Computed values

ordered Ga0.5Al0.5Te, nanosheet by DFT-r2SCAN (remark: doubtful) → E_vac − E_CBM 3.6 eV
SnBi2Te4 (tin bismuth telluride) (I-4m2, tetragonal), ε_[001] = -1%, uniaxial by rev-vdW-DF2 → volume per atom 36 A^3/atom
PbPS3, nanosheet, under an in-plane biaxial strain of +4% by DFT-PBEsol → E_vac − E_CBM 4.8 eV
ordered Ba0.5Ca0.5TiO3 (P4mm, tetragonal) by PBEsol+U (remark: doubtful) → m_e* 0.77 mₑ
stishovite (SiO2) (P42/mnm) by CHGNet 0.3.0 (machine-learned potential) → volume per atom 8 A^3/atom [measured: volume = 7.77 Å³/atom (300 K, diffraction)]
CaLaFe2O6 (calcium lanthanum iron oxide) (Fm-3m, cubic) by DFT-r2SCAN → magnetic moment 0.8 μB per atom
MgCdZnO3 (magnesium cadmium zinc oxide) (Cm, monoclinic), +1.5% isotropic strain within the (001) plane by PBEsol+U → calculated minimum vertical band gap 0.848 eV
ordered Cd0.25Hg0.5Zn0.25Te (Pmm2, orthorhombic), ε_[001] = -1.2%, uniaxial by DFT-r2SCAN → calculated minimum vertical band gap 0.378 eV
Ge3SiO8 (P2/m), +2% biaxial strain in the (100) plane by DFT-r2SCAN → a-axis lattice constant 4.266 angstrom, unit-cell edge length b 2.883 angstrom, c lattice constant 8.902 angstrom, mass density 5.671 g/cm^3, average nearest-neighbour interatomic distance 1.850 angstrom, minimum first-shell coordination distance d_min of Si 1.787 angstrom
H12CrN4Cl2I (C2/m, monoclinic) by DFT (LDA) → largest atomic spin magnetic moment 3.116 μ_B
Hf2Zr2NbN5 (hafnium zirconium niobium nitride) (I4/mmm, tetragonal) by DFT-PBE → volume per atom 12 A^3/atom
intermetallic Fe3CoPtNi (P3m1, trigonal), -2.25% (0001) biaxial strain, out-of-plane dimension fixed by DFT (LDA) → calculated bandgap energy 0.0 eV
SnSiO4 (P2), +2% uniaxial strain along [010], other dimensions held by PET-OMat-S (machine-learned potential) → E_strained − E_unstrained 0.810 meV per atom, axial stress under uniaxial loading (tensile positive) 0.820 GPa
ordered AgTa0.5Nb0.5O3 (R3, rhombohedral), +1.6% isotropic strain within the (11-20) plane by DFT-r2SCAN → m_e* 0.70 mₑ
TiTaN2 (P4/mmm), +1% biaxial strain in the (001) plane by PET-OMat-S (machine-learned potential) → volume per atom 10 A^3/atom
Al2SiO5 (Pnnm), -1.5% biaxial strain in the (001) plane by rigid-ion Morse (force field) → volume per atom 10 A^3/atom [measured: unstrained Al2SiO5 (Pnnm): volume = 10.70 Å³/atom (298 K, diffraction)]
ScB3N4 (Imm2, orthorhombic), at p = 3 GPa by rev-vdW-DF2 → volume per atom 10 A^3/atom
Li16Ta2N8O (R-3, rhombohedral), +0.75% isotropic strain within the (0001) plane by DFT-PBE → volume per atom 10 A^3/atom
ordered Sn0.25Si0.25Ge0.5 (P-4m2, tetragonal) by vdW-DF-cx → enthalpy of formation 0.1 eV atom⁻¹
intermetallic MnFe3Pt2Pd2 (Pmmm, orthorhombic) by r2SCAN+rVV10 → magnetic moment 1.9 μB per atom
MnSe (P63/mmc), +1.5% biaxial strain in the (10-10) plane by DFT-PBE → largest atomic spin magnetic moment 3.967 μ_B, E_strained − E_unstrained 2.446 meV per atom, direction-averaged in-plane stress σ_ip (positive for tension) 1.635 GPa
NbNiSi (niobium nickel silicide) (P4_222, tetragonal) by DFT-PBEsol → DOS within ~0.4 eV of E_F 0.854 states/eV per atom
MgCdW2O8 (P2), +2.4% uniaxial strain along [001] by HSE06@PBE → calculated bandgap energy 4.9 eV
MoVS2Se2 (P3m1, trigonal), -1.5% isotropic strain within the (0001) plane by PBE+D3(BJ) → volume per atom 18 A^3/atom
rocksalt NaH, ε_[001] = -2.4%, uniaxial by TPSS → m_e* 0.48 mₑ
Na2Zn2CSe (P4mm, tetragonal), ε_[110] = +3%, uniaxial by DFT-PBEsol → strain averaged over the two transverse directions -0.658 %
GaVS2Se2 (Pm, monoclinic) by DFT (LDA) → magnetic moment 0.0 μB per atom
ZnSe (zinc selenide), nanosheet by SevenNet-0 (machine-learned potential) → average two-dimensional elastic modulus E_2D 54.15 N/m
Ta2Mo2O11 (tantalum molybdenum oxide) (R-3m, rhombohedral), at p = 8 GPa by DFT (LDA) → volume per atom 13 A^3/atom
alpha2-Ti3Ga, -0.75% isotropic strain within the (0001) plane by DFT-PBEsol → a-axis lattice constant 5.578 angstrom, c lattice constant 4.615 angstrom, mass density 5.698 g/cm^3, average nearest-neighbour interatomic distance 2.744 angstrom, minimum first-shell coordination distance d_min of Ga 2.789 angstrom, d_max from Ga to its first coordination shell 2.794 angstrom [measured: unstrained Ti3Ga (α2, D0_19, P63/mmc): a = 5.75, c = 4.636 Å]
TaWN2 (Pmm2), +1% biaxial strain in the (010) plane, other dimensions held by DFT-PBEsol → DOS within ~0.2 eV of E_F 0.396 states/eV per atom, ⟨v_F⟩ 5.054 10⁵ m/s, E_strained − E_unstrained 6.033 meV per atom, direction-averaged in-plane stress σ_ip (positive for tension) 9.207 GPa
Ba2AlTaSe6 (P4/mmm), at 3 GPa by DFT-PBE → DOS within ~0.2 eV of E_F 0.212 states/eV per atom